Q: What does Boltzmann equation in r2SCAN, with Si's mass set to 121 give for Na2BeSiO4 in #14 (temperature: 300, mass of: Si, mass: 121.0)?
A: The Tr(κ_ph)/3 at T = 300 K from the phonon Boltzmann equation at the r2SCAN level, with one atomic species assigned a different mass is 3.89 W/m·K, the largest principal value of the r2SCAN BTE lattice thermal conductivity tensor at 300 K with the mass of one element artificially altered is 4.26 W/m·K, the minimum over directions of the lattice thermal conductivity κ_l at 300 K from r2SCAN Boltzmann transport with mass substitution on one element is 3.53 W/m·K, the ratio of maximum to minimum directional lattice thermal conductivity at 300 K from the Boltzmann transport equation with r2SCAN and an altered atomic mass for one element is 1.21, the direction-averaged κ_L at 300 K without isotope scattering (r2SCAN phonon BTE, modified atomic mass for one element) is 3.89 W/m·K and the mean relative phonon linewidth at 300 K (BTE, r2SCAN, one element's mass changed) is 2.32 %.

Task: estimate the r²SCAN result for CdGaSbS in Pmn21.
Answer: net spin moment 0.00 μ_B/atom

Q: What does r²SCAN give for Hf3Si2 in P4/mbm?
A: The formation energy is -0.84 eV per atom.

Q: What does HSE06+D3 give for Bi2SeS2 in #166?
A: The mean atomic volume is 25.8 Å^3/atom.

Task: estimate the r2SCAN+rVV10, without spin-orbit coupling, averaged at 300 K result for Sr2PrInTe5 in #36.
Answer: mean hole effective mass m_h* 1.10 m0

Task: estimate the r²SCAN result for In2BiTe in #166.
Answer: mean atomic volume 30.4 Å^3/atom

Task: estimate the r²SCAN result for ErNiRu in #74.
Answer: bulk elastic modulus 160 GPa

Q: What does HSE06, on the structure from r2SCANh, of the electrons alone, at long wavelengths give for chalcopyrite ZnSiAs2 in I-42d?
A: The HSE06 refractive index is 3.196 and the birefringence at the HSE06 level is 0.024.
Measurements on it find a refractive index of 3.1 (experimental value quoted from a compilation).